TaNbCN in Pmm2, orthorhombic, -2% uniaxial strain parallel to [010]
functional: GGA-PBE
cell volume per atom: 11.1 Å³/atom

Bi2RuFeO6 in R3, rhombohedral
functional: GGA-PBEsol
cell volume per atom: 12.1 Å³/atom

Hg6S5Se in P3m1, trigonal
functional: PET-MAD-S 1.6 (machine-learned potential)
cell volume per atom: 26.7 Å³/atom

WFeCu2Sb2 in P4mm, tetragonal, +1.5% uniaxial strain parallel to [110]
functional: PET-OMat-S (machine-learned potential)
cell volume per atom: 16.6 Å³/atom

Ta3AlC2 in P63/mmc
functional: r2SCAN meta-GGA
cell volume per atom: 13.2 Å³/atom
lab value: volume 13.18 Å³/atom (293 K, diffraction)

Zn3S2Se in I-4m2, tetragonal
functional: PBE+D4+U
cell volume per atom: 19.6 Å³/atom

Zr3Si3N8 in P-6, +0.8% biaxial strain in the (0001) plane
functional: PET-MAD-S 1.6 (machine-learned potential)
cell volume per atom: 13.7 Å³/atom

Rb2SrCaBr6 in P21/c, monoclinic
functional: SevenNet-0 (machine-learned potential)
cell volume per atom: 38.2 Å³/atom

KBaI3 in P4/mbm, tetragonal
functional: r2SCAN meta-GGA
cell volume per atom: 55.0 Å³/atom

SnGe in P63mc, +1.6% uniaxial strain along [11-20]
functional: GGA-PBE
cell volume per atom: 30.3 Å³/atom

Na2TiMoO6 in R3, rhombohedral, biaxial ε_∥ = -1.5%, (0001) plane
functional: GGA-PBEsol
cell volume per atom: 11.0 Å³/atom

ordered Sc0.8Al0.2N in I4/mmm, tetragonal, P = 7.5 GPa
functional: r2SCAN meta-GGA
cell volume per atom: 10.5 Å³/atom